Calculated properties

crystal; space group; system; theory; remark; result; experimental value
Co₃Fe₅; R-3m; Al_Fe center (next to 5 Co and 3 Fe), 1 in every 20 substituted; r²SCAN; -; substitutional energy -0.39 eV; -
B-type gadolinium oxide; -; Sc_Gd center (site 1 of 3), 1 in every 12 substituted; HSE; -; "calculated largest Eg near the Fermi energy 5.100 eV; calculated gap between the highest occupied and lowest unoccupied levels 5.100 eV; total magnetic moment per cell 77 Bohr magnetons; highest spin moment of any atom 6.938 Bohr magnetons"; Gd2O3 (C2/m): optical gap 5.1 eV (roughly, at an unstated temperature, by electron energy-loss spectroscopy, on a thinned polycrystal)
Pb₃SSeTe; C2/m; (100)-oriented surface, slab thickness = 19.5 Å; HSE; -; calculated direct gap Eg,dir 0.905 eV; -
Co₆IrTi; P4/mmm; -; r²SCAN; doubtful; "DOS within ~0.4 eV of EF 0.838 states/eV per atom; spin polarization around the Fermi energy -57.70 %; highest spin moment of any atom 1.882 Bohr magnetons"; -
Al₂VHf; P4/mmm; Cᵢ[0] center, 32-atom host supercell, chemical potentials taken from the elemental phases; SG4; -; defect formation energy -0.23 eV; -
Nb₃TiC₂Sn₂; P3m1; Ti_Nb[0] center (site 3 of 3), 32-atom host supercell, chemical potentials taken from the elemental phases; GGA-PBEsol; -; defect formation energy -0.52 eV; -
TaSi₂C₃; Cm; Siᵢ[0] center, 36-atom supercell; GGA-PBEsol; -; DOS within ~0.4 eV of EF 0.206 states/eV per atom; -
In₃Pd₂Hf₃; P-62m; (10-10)-oriented surface, slab thickness = 12.9 Å; AM05; -; electron work function 3.76 eV; -
Zn₃MgSr₄; Pmm2; Hf_Sr center (next to 2 Mg and 5 Zn), 1 in every 16 substituted; HSE; -; DOS within ~0.4 eV of EF 0.720 states/eV per atom; -
ZnSc₂La; P4/mmm; Lu_Sc center, 1 in every 16 substituted; HSE; -; DOS within ~0.4 eV of EF 0.852 states/eV per atom; -
Zr2ZnIn; P4/mmm; (110) surface, 4.3 Å film; r²SCAN; -; electron work function 3.67 eV; -
CoTiSi₄; R-3m; (11-20)-oriented surface, slab thickness = 9.0 Å; HSEsol; doubtful: it includes the strain energy of another functional's geometry; surface energy 2.07 J/m²; -
BaSi4O9; P-6c2; Br substituting for O (2-fold site), 1 in 18; optB86b-vdW; -; "total magnetic moment per cell 1 Bohr magnetons; highest spin moment of any atom 0.191 Bohr magnetons"; -
SnGe₄Te₅; Cm; -; PET-OMat-S (machine-learned potential); without LO-TO splitting; highest Γ-point phonon frequency 172 cm⁻¹; -
Zn₅S₃Se₂; Imm2; (100)-oriented surface, slab thickness = 5.8 Å; N12; doubtful: it includes the strain energy of another functional's geometry; surface energy 0.38 J/m²; -
CdZn7Te8; Cm; Cu substituting for Zn (site 6 of 7), 1 in 21; r²SCAN; -; "length of lattice vector a 7.531 Å; lattice constant b 4.349 Å; lattice parameter c 28.61 Å; average distance from the dopant site to its 4 nearest neighbors 2.585 Å; atomic volume change ΔΩ/Ω0 -0.638 %"; -
Pd₄Sr₂GeAs₃; C222; Na_Sr center, 1 in every 6 substituted; r²SCAN; -; DOS within ~0.4 eV of EF 0.490 states/eV per atom; -
Sn₂ZnPdSr; P4/nmm; (100)-oriented surface, slab thickness = 4.5 Å; r²SCAN; -; "mean nearest-neighbour distance 2.787 Å; film thickness (nucleus to nucleus) 2.663 Å; minimum interatomic distance 2.659 Å"; -
Sc5RuAu4; P4/mmm; -; PET-MAD-S 1.6 (machine-learned potential); -; formation energy from the elements -0.84 eV/atom; -
tetragonal Heusler SnRh₂Fe; -; Fe_Sn[0] center, 32-atom supercell; MS-B86bl; -; "DOS within ~0.4 eV of EF 0.533 states/eV per atom; spin polarization around the Fermi energy -40.67 %; total magnetic moment per cell 36.44 Bohr magnetons; highest spin moment of any atom 3.334 Bohr magnetons"; -
Zn₂Mg₆Se₅STe₂; Fmm2; -; r²SCAN; doubtful; mh* (harmonic average over directions) 0.708 mₑ; -
SnGe₂Se₂Te; Cmc2₁; (010)-oriented surface, slab thickness = 9.1 Å; PET-OMat-S (machine-learned potential); -; surface energy 0.15 J/m²; -
ZnCuPd₃; Cmcm; (001)-oriented surface, slab thickness = 8.1 Å; GGA-PBEsol; -; electron work function 5.00 eV; -
Al₅NAs₄; Cm; (010)-oriented surface, slab thickness = 5.8 Å; HISS; doubtful: it includes the strain energy of another functional's geometry; surface energy 0.85 J/m²; -
Zn₂Rh₄TiGe; P4/mmm; Ti_Rh[0] center, 32-atom host supercell, chemical potentials taken from the elemental phases; r²SCAN; -; defect formation energy 1.58 eV; -
SnHf₄C₂Se; P-6m2; Cl_Se center, 1 in every 4 substituted; r2SCAN+SOC; doubtful: it includes the strain energy of another functional's geometry; substitutional energy 0.67 eV; -
stannite SnHgCu₂Se₄; -; vanadium replacing Sn, 1 in every 5 substituted; r2SCAN+rVV10; -; calculated gap between the highest occupied and lowest unoccupied levels 0.000 eV; -
MgBaS₂; Pnma; (001)-oriented surface, slab thickness = 13.8 Å; HSE; doubtful: the cell's symmetry or starting geometry may have kept it from a lower structure; surface energy 0.60 J/m²; -
Cu₂Mg₂Ca₃As₄; P-3m1; -; r2SCAN0; -; "calculated largest Eg near the Fermi energy 1.831 eV; calculated gap between the highest occupied and lowest unoccupied levels 1.831 eV"; -
arsenopyrite-type FeAsSe; -; (010)-oriented surface, slab thickness = 8.7 Å; HSE; -; ionization energy 4.63 eV; -
Ir₂Nb₂Mg; P4/mbm; (100)-oriented surface, slab thickness = 11.5 Å; r²SCAN; -; surface energy 2.64 J/m²; -
Al₂AuZr; Cmcm; (010)-oriented surface, slab thickness = 15.3 Å; rMS-RPBEl; doubtful: it includes the strain energy of another functional's geometry; surface energy 1.63 J/m²; -